- RbPbClF2 [Cmcm, no. 63]: r2SCAN mh* (∥ c) 6.8 m0, hole mass along the a-axis 14 m0, m*h,b 30 m0
- TlCr2SnO8 [C2/m, no. 12]: r2SCAN Curie point Tc 74 K, molecular-field ordering temperature 135 K, Weiss temperature 135 K, energy span of the magnon dispersion 236 meV
- YHfRh [C2/m, no. 12]: r2SCAN yttrium 4d density of states at the Fermi energy per eV per yttrium atom 0.70, hafnium 5d density of states at the Fermi energy per eV per hafnium atom 0.70, rhodium 4d density of states at the Fermi energy per eV per rhodium atom 0.19
- Mg3RhZn [Pmmn, no. 59]: r2SCAN average QTAIM atomic volume of Mg 7.2 Å³, average QTAIM atomic volume of Rh 37.7 Å³, average QTAIM atomic volume of Zn 31.1 Å³
- BaSc2O4 [Pnma, no. 62]: r2SCAN ratio of bulk modulus to shear modulus 1.89, speed of sound (longitudinal) 6.95 km/s, transverse speed of sound 3.87 km/s, average sound velocity 4.31 km/s, θD 541 K, glass limit of κ_lat 1.5 W/mK
- Hf2MoAl [P4/mmm, no. 123]: r2SCAN CIE L* 76, a* value 1, CIELAB b* -4, metric chroma C*ab 4
- C16H20N2O2 [P1, no. 1]: r2SCAN+rVV10 energy separation between the two highest valence bands 0.05 eV
- ZnAmCl4 [I41/a]: r2SCAN+rVV10 CBM effective mass 0.39 m0
- Dy3Ru4Al12 [P63/mmc]: r2SCAN elastic constant C11 250 GPa, elastic constant C12 92.2 GPa, elastic constant C13 61.8 GPa, elastic constant C33 259 GPa, elastic constant C44 74.8 GPa
- BaCo2(PO4)2 [R-3]: r2SCAN+U shifted to the HSE06 gap n⊥c (λ = 589 nm) 1.77, index of refraction along c at a wavelength of 589 nm 1.76
- CaNiRhAs2 [P4/nmm, no. 129]: r2SCAN per-atom electron population of the occupied As(4p) states 3.8, mean energy of the filled arsenic 4p states measured from the Fermi level -4.31 eV
- TaNb6Bi [Pm-3, no. 200]: r2SCAN DOS at EF 0.48 per eV per atom
- La3RhAu [Cmcm, no. 63]: r2SCAN average Bader charge of La 1.21 e, average Bader charge of Rh -1.83 e, average Bader charge of Au -1.79 e
- LiCrSi2O6 [P2_1/c, no. 14]: r2SCAN+U maximum integrated spin magnetization within an atomic sphere 2.39 Bohr magnetons, ΔE (lowest non-altermagnetic order minus lowest altermagnetic order) -0.8 meV per magnetic atom; vs lab value: ordered moment = 2.06 μB (monoclinic pyroxene, low-temperature, powder, for Cr, neutron diffraction)
- ZrAgZn [P-6m2, no. 187]: r2SCAN energy width ΔE of the hyperbolic window 0.00 eV, interband ε2 averaged over 800–2500 nm 37
- SrLa3MgAlO8 [Amm2, no. 38]: HSE06 calculated E_gap 4.17 eV